RbCdAs in P4/nmm
functional: r2SCAN meta-GGA
ρ: 5.10 g/cc
energy relative to the most stable decomposition products: -82 meV/atom
cohesive energy (E_coh): 2.10 eV atom⁻¹

CdIn4As4Te in No. 12
functional: r2SCAN+rVV10
B_0: 51 GPa

Ge2SeS in No. 26
functional: G0W0 with spin-orbit coupling
theoretical band-gap energy: 1.8 eV
experiment: Ge2SeS (alloy, Pnma): band gap = 1.28 eV (optical absorption)

Zn8Al8BiAs7S8(31-1) surface in No. 8
functional: r2SCAN meta-GGA
E_surf: 0.6 J m⁻²

K2HfO2(O2) in No. 15
functional: HSE06 hybrid DFT
theoretical minimum direct band gap: 5.46 eV

Co2Te3O12 in No. 35
functional: r2SCAN meta-GGA
largest local moment: 2.84 μ_B
saturation magnetization: 0.00 T
energetic preference for ferromagnetism over the lowest-lying alternative ordering: -75 meV per magnetic atom

TlCu4Mg7Al4Se16 in No. 3
functional: r2SCAN meta-GGA
volume per atom: 24 Å^3/atom

zinc silicate in No. 227, Na in an interstitial position
functional: r2SCAN, against HSE06's band edges
donor depth below E_c: 1.90 eV
acceptor ionisation energy (E_A − E_V): 4.08 eV
deepest defect energy level (above the VBM or below the CBM, whichever is closer): 1.90 eV

zinc germanate in No. 122
functional: HSEsol
net magnetic moment μ: 0.0 Bohr magnetons per atom

RaNiC2 in No. 129
functional: HSE06 hybrid DFT
theoretical minimum direct band gap: 0.97 eV

Y4Si2O7N2 in P21/c
functional: r2SCAN meta-GGA
volume per atom: 13 Å^3/atom

Sr2CuGa2As3 in P-6m2, elements: metals
functional: r2SCAN+rVV10
lowest antisite pair formation energy: 1.45 eV

Ba3BN3 in No. 123
functional: r2SCAN meta-GGA
theoretical band-gap energy: 0.8 eV

NiTi11O24 in Immm
functional: r2SCAN+U
ΔE_f: -3.1 eV atom⁻¹

BaCaMgMoO6 in R3, (01-15) surface
functional: r2SCAN meta-GGA
remark: may be polar
E_surf: 1.1 J m⁻²

La2Y2O5Se in No. 164
functional: QSGW with the vertex
QP energy gap at the vertex-corrected QSGW level: 4.37 eV
lowest direct QP bandgap (QSGW incl. vertex correction): 4.54 eV

Ba2GeSiBN in No. 44
functional: r2SCAN+rVV10
volume per atom: 25 Å^3/atom

Y2CICl in No. 150
functional: r2SCAN+rVV10
sliding barrier ΔE_slide: 0.22 meV/Å^2
interlayer sliding barrier (at the harder gap if there are two): 0.24 meV/Å^2

Sr2BeSiF2 in No. 194
functional: r2SCAN+rVV10
shear modulus: 46 GPa
elastic modulus (E): 113 GPa

Ta2Sb in No. 129
functional: r2SCAN+rVV10
B_0: 68 GPa

Ru2TiSi in No. 225
functional: r2SCAN meta-GGA
ρ: 8.72 g/cc
energy relative to the most stable decomposition products: -141 meV/atom
cohesive energy (E_coh): 6.45 eV atom⁻¹

ScMnAl in No. 74
functional: r2SCAN meta-GGA
shear modulus: 66 GPa
elastic modulus (E): 155 GPa

Na3Cd2SbO6 in Fddd
functional: r2SCAN meta-GGA
theoretical minimum direct band gap: 2.22 eV

Cd2GeSiAs4 in No. 82, H in an interstitial position
functional: the study of a defect (r2SCAN+rVV10, against HSE06's band edges)
defect formation enthalpy at mid-gap E_F under the growth conditions most favourable to the defect: 1.52 eV

HgF2·H2O in P21
functional: r2SCAN+rVV10
ΔE_f: -1.4 eV atom⁻¹

Li4DyAl8 in No. 139
functional: r2SCAN meta-GGA
B_0: 64 GPa

ZnO in Pmmn
functional: r2SCAN meta-GGA
ΔE_f: -1.6 eV atom⁻¹
experiment: ZnO (hexagonal, P63mc): formation enthalpy = -350.5 kJ/mol (298 K)

CsAsSeS5 in No. 31
functional: r2SCAN+rVV10
mean sound velocity (Debye average): 1.21 km/s
maximum sound velocity over all directions: 2.53 km/s
lowest elastic wave velocity along any direction: 0.58 km/s
polycrystalline specific acoustic impedance ρv_L: 7.4 MRayl
minimum lattice thermal conductivity at 300 K (Cahill model): 0.26 W/mK

NaMg2Zr5N4 in P-3m1
functional: r2SCAN meta-GGA
shear modulus: 46 GPa
elastic modulus (E): 118 GPa

niobium metal in No. 51
functional: r2SCAN meta-GGA
ρ: 8.52 g/cc
energy relative to the most stable decomposition products: 36 meV/atom
cohesive energy (E_coh): 6.40 eV atom⁻¹
Fermi-level density of states: 1.17 per eV per atom
experiment: Nb (bcc, Im-3m): density = 8.6 g/cm³ (293 K), cohesive energy = 173 kcal/mol (heat of sublimation)

Sr2AlO3F in No. 129
functional: HSE06 hybrid DFT
theoretical minimum direct band gap: 5.99 eV

CaTbAlTe4 in Pnma, (121) surface
functional: r2SCAN+rVV10
remark: 4f levels left out
ionization potential (IP): 5.1 eV